DFT results

Sn$_3$Ge$_2$C in I$\bar{4}$m2, no. 119
functional: HSE06
lowest zone-center optical phonon frequency (negative if imaginary): 52.57 1/cm

Au2In in Cmc21
functional: r2SCAN
average volume per atom: 20.1 Å³/atom

AlN in P4$_2$/mnm, no. 136, under uniaxial strain of -3% in the [110] direction
functional: HSE06
calculated minimum direct band gap: 5.304 eV
experiment: AlN (F-43m): smallest direct gap 5.93 eV (film, spectroscopic ellipsometry)

Sb$_4$S$_3$SeTe$_2$ in R3m, no. 160
functional: r²SCAN+D3(BJ)
unit-cell parameter a: 4.041 angstrom
unit cell dimension c: 57.80 angstrom
theoretical density: 5.590 g/cm³
mean nearest-neighbour distance: 2.823 angstrom
min. Sb–1NN distance: 2.680 angstrom
maximum first-shell bond length around antimony: 3.136 angstrom